Calculated properties

r²SCAN gives Be₄Mg₂SeTe₅ in Cm, monoclinic a cell parameter a of 13.73 Å, a b of 4.115 Å, a cell parameter along the c axis of 11.82 Å, a mass density of 4.425 g/cm^3, a mean NN distance of 2.437 Å and a lattice parameter β (conventional cell) of 115.7 °.
GGA-PBEsol predicts that CoVAl in I4mm, tetragonal has a cell parameter a of 2.751 Å, a cell parameter along the c axis of 9.682 Å, a mass density of 6.201 g/cm^3 and a mean NN distance of 2.457 Å.
r²SCAN predicts that Hf₂Pd₃Ag in P4mm, tetragonal has a cell parameter a of 3.435 Å, a cell parameter along the c axis of 8.714 Å, a mass density of 12.66 g/cm^3 and a mean NN distance of 2.784 Å.
r²SCAN gives Ta₁₂RhAuSb₂ in Pmm2, orthorhombic ((001) in-plane biaxial strain of +0.8%) a cell parameter a of 5.268 Å, a b of 5.269 Å, a cell parameter along the c axis of 10.40 Å, a mass density of 15.61 g/cm^3, a mean NN distance of 2.672 Å and a shortest Ta–X distance (X in the first shell) of 2.492 Å.
HSE gives LiLa₂O₃H in Immm, orthorhombic a cell parameter a of 3.555 Å, a b of 3.758 Å, a cell parameter along the c axis of 12.85 Å, a mass density of 6.455 g/cm^3, a mean NN distance of 2.112 Å and a shortest H–X distance (X in the first shell) of 1.778 Å. When it is measured, a = 3.572, b = 3.764, c = 12.979 Å (on the paper's own axes) and the density is 6.4 g/cm³ (orthorhombic, approximate value).
GGA-PBEsol gives Ag3AuSb4Te4 in P1 (P1 order) a cell parameter a of 4.460 Å, a b of 7.500 Å, a cell parameter along the c axis of 10.41 Å, a mass density of 7.929 g/cm^3 and a mean NN distance of 2.782 Å.
r²SCAN gives LaPd4Al3 in R-3m a cell parameter a of 4.287 Å, a cell parameter along the c axis of 26.68 Å, a mass density of 7.575 g/cm^3 and a mean NN distance of 2.620 Å.
GGA-PBEsol gives TaNb3P4 in P21/m (at 3 GPa) a cell parameter a of 7.428 Å, a b of 4.788 Å, a cell parameter along the c axis of 8.239 Å, a mass density of 7.734 g/cm^3, a mean NN distance of 2.415 Å and a mean distance between the phosphorus site and the 6 closest atoms of 2.540 Å.
r²SCAN gives Zr₆IrSb₂ in P6̄2m, hexagonal a cell parameter a of 7.876 Å, a cell parameter along the c axis of 3.664 Å, a mass density of 8.293 g/cm^3, a mean NN distance of 2.867 Å, a shortest Ir–X distance (X in the first shell) of 2.685 Å and a first-shell Ir bond distance (max.) of 2.685 Å.
r²SCAN gives TiIrSi in Pnma, orthorhombic (uniaxial strain ε = +0.5% along [001]) a cell parameter a of 6.256 Å, a b of 3.847 Å, a cell parameter along the c axis of 7.244 Å, a mass density of 10.22 g/cm^3, a mean NN distance of 2.489 Å and a shortest Ti–X distance (X in the first shell) of 2.695 Å.
GGA-PBEsol gives FePt₅ in P4/mmm, tetragonal (ferromagnetic alignment) a cell parameter a of 2.735 Å, a cell parameter along the c axis of 11.61 Å, a mass density of 19.71 g/cm^3 and a mean NN distance of 2.678 Å.
HSE06+D3 gives ZrS₃ in P2₁/m, monoclinic (uniaxial strain ε = -0.75% along [001]) a cell parameter a of 5.125 Å, a b of 3.622 Å, a cell parameter along the c axis of 9.094 Å, a mass density of 3.712 g/cm^3, a mean NN distance of 2.321 Å and a shortest Zr–X distance (X in the first shell) of 2.595 Å. In experiments on ZrS3 (P21/m), a = 5.12, b = 3.62, c = 8.98 Å (powder X-ray diffraction, on the paper's own axes). In experiments on unstrained ZrS3 (monoclinic, P21/m), the density is 3.66 g/cm³ (298 K).